Crystal; Space group; Case; experiment; Functional; Remark; Calculated E_g [eV]
Hf2PtSe6; R-3; -; -; CAM-B3LYP; -; 3.82
SrPt2PbGe; P4/nmm; -; -; HSE12s+SOC; -; 0.00
BaLaMnO4; I4mm; -; -; DFT-r2SCAN; -; 0.00
Cr3Au5; Cmmm; at 6 GPa; -; DFT-HSE06; not the ground state; 0.00
AgAlSe2; P-4m2; +1.5% biaxial strain in the (001) plane; unstrained AgAlSe2 (I-42d): band gap = 2.55 eV; HSEsol; -; 1.63
wurtzite AlP; P63mc; -2.25% biaxial strain in the (0001) plane; unstrained AlP (zincblende, F-43m): band gap = 2.43 eV (300 K, indirect); DFT-HSE06; -; 2.61
Ru3Ir2Co7; P3m1; -; -; DFT-PBEsol; -; 0.00
Zr2TiVS8; P-3m1; at 1 GPa; -; rev-vdW-DF2; -; 0.00
WVS2Se2; P-6m2; -; -; HSE06+D3(BJ); -; 0.00
MnFe2PdCo2; P4mm; -; -; PBEsol+DMFT; -; 0.00
Sc3TlC; Pm-3m; -; -; DFT-PBEsol; -; 0.00
Cs3MnCl5; I4/mcm; -; -; DFT-HSE06; -; 5.46
MgAuSb; F-43m; +1% (001) biaxial strain; -; HSEsol; -; 0.00
CdTiN2; P3m1; -; -; DD-r2SCANH; -; 1.50
Ca2MgAuN; P4/mmm; -; -; DFT-HSE06; -; 0.00
TaPd3Rh5; Imm2; -; -; HSEsol; -; 0.00
Sn4GePb3; P3m1; -; -; DFT-PBEsol; -; 0.00
L10 FeNi; P4/mmm; at 4 GPa; -; DFT-PBEsol; -; 0.00
YCrPd6; P4/mmm; -; -; HSE12s; not the ground state; 0.00
SrPb2SnTe4; P4/mmm; -; -; vdW-DF-cx; -; 0.74
potassium oxopentachloromolybdate(V) (K2MoOCl5); I4mm; -3% [100] uniaxial strain, lateral dimensions fixed; -; revTPSS; -; 0.00
SnNi5; P-62m; -; -; DFT-HSE06; doubtful: the cell isn't fully relaxed; 0.00
B7N5P2; R3m; -1.5% (11-20) biaxial strain; -; DFT-r2SCAN; -; 0.00
Pb4SiC3; P-6m2; -; -; DFT-HSE06; -; 0.00